Calculated properties

r2SCAN+U run on V4O9 in Pbcn, no. 60 (remark: the magnetic order is undecided) finished: maximum local moment m_max = 0.69 μ_B, magnetization = 0.13 T, energy change from FM to the most stable non-FM ordering = 0.0 meV per magnetic atom
HSE run on Zn2P2S6 in C2/m, no. 12 finished: calculated direct gap E_g^dir = 3.57 eV
r2SCAN+rVV10 run on PtTlPb in P4/nmm, (112) surface finished: work function Φ = 4.19 eV
r2SCAN+rVV10 run on Ca4Sb2Te in I-42d, (100) surface finished: surface formation energy = 0.70 J m⁻²
HSE run on Sr4Ta4O13(O2) in Cm finished: calculated direct gap E_g^dir = 4.23 eV
r²SCAN run on post-perovskite NaIrO3 finished: formation enthalpy = -1.19 eV per atom
r²SCAN run on Sc2IrO6 in P42/mnm, no. 136, He interstitial finished: binding energy of a single interstitial He atom = -1.30 eV
r²SCAN run on Tl2Zn3Se4 in Ibam finished: bulk modulus B = 33 GPa
r²SCAN run on SrCu9Al4 in R3c, no. 161 finished: bulk modulus B = 109 GPa
HSE run on Sr2CaTeO6 in P21/c, no. 14 finished: calculated band gap E_g = 5.47 eV [expt.: band gap 3.75 eV (monoclinic double perovskite, ceramic, UV-vis diffuse reflectance)]
r²SCAN run on 3C-SrIrO3, (011)-oriented surface finished: work function Φ = 3.87 eV [expt.: SrIrO3 (orthorhombic perovskite, Pnma): work function 5.3 eV (film, XPS secondary electron cut-off)]
r2SCAN+rVV10 run on Ba2Ir9Al9 in Amm2, no. 38 finished: bulk modulus B = 157 GPa
r2SCAN+D4 run on NiTeSe in Pmn21, no. 31, (001)-oriented surface finished: surface formation energy = 0.50 J m⁻²
r2SCAN+rVV10 run on CuPt7Sn8Te8 in P1, no. 1 finished: bulk modulus B = 100 GPa
r2SCAN+U+rVV10 run on Fe(NO3)2 in Pbca, no. 61 finished: formation enthalpy = -0.65 eV per atom
r2SCAN+rVV10 run on LiGdGe30Te24Se8 in Cm, no. 8 finished: formation enthalpy = -0.14 eV per atom
r²SCAN run on cubic spinel Zn2GeO4 finished: D_calc = 6.15 g/cm3, energy above the lowest-energy combination of other phases = 44 meV atom⁻¹, crystal binding energy relative to isolated atoms = 4.31 eV per atom [expt.: Zn2GeO4 (R-3): density 4.823 g/cm³]
r2SCAN+rVV10 run on CsAgTe in P-1, no. 2 finished: volume per atom = 38.5 Å³ per atom
RPBE run on Na3PtAg2Sn3 in P-62m, no. 189, (10-10)-oriented surface, slab: large (remark: relaxed again to a volume 8% larger than its try's) finished: DFT (RPBE) adsorption energy for H* = 0.05 eV, CH3 adsorption energy using the revised PBE functional of Hammer, Hansen and Nørskov = 1.01 eV, RPBE-calculated ΔE_ads(H) − ΔE_ads(CH3) = -0.95 eV
r²SCAN run on Pb2Y4N3 in P-3m1, no. 164 finished: mean surface energy of the equilibrium morphology = 0.49 J m⁻², area fraction of the dominant facet family in the Wulff shape = 62 %, flatness of the equilibrium crystal habit = 3.61, crystal elongation from the Wulff construction = 1, sphericity of the equilibrium crystal shape = 0.67, E_f of a 5 nm nanoparticle = -1.250 eV per atom
vdW-DF-cx run on Bi2S3 in R-3m, no. 166 finished: formation enthalpy = -0.40 eV per atom [expt.: Bi2S3 (orthorhombic, Pnma): formation enthalpy -143.1 kJ/mol (298 K)]
r2SCAN+U run on Ni2MoO6 in Pbcn, no. 60 (remark: the magnetic order is undecided) finished: maximum local moment m_max = 1.61 μ_B, magnetization = 0.00 T, energy change from FM to the most stable non-FM ordering = 0.0 meV per magnetic atom
r²SCAN run on TaCo4Al3 in I4/mmm, no. 139 finished: magnetic moment = 0.28 μB/atom
r²SCAN run on Ta3RhGe2C in F-43m, no. 216 finished: crystal elongation from the Wulff construction = 1, flatness of the equilibrium crystal habit = 1, mean surface energy of the equilibrium morphology = 1.44 J m⁻², E_f of a 5 nm nanoparticle = -0.172 eV per atom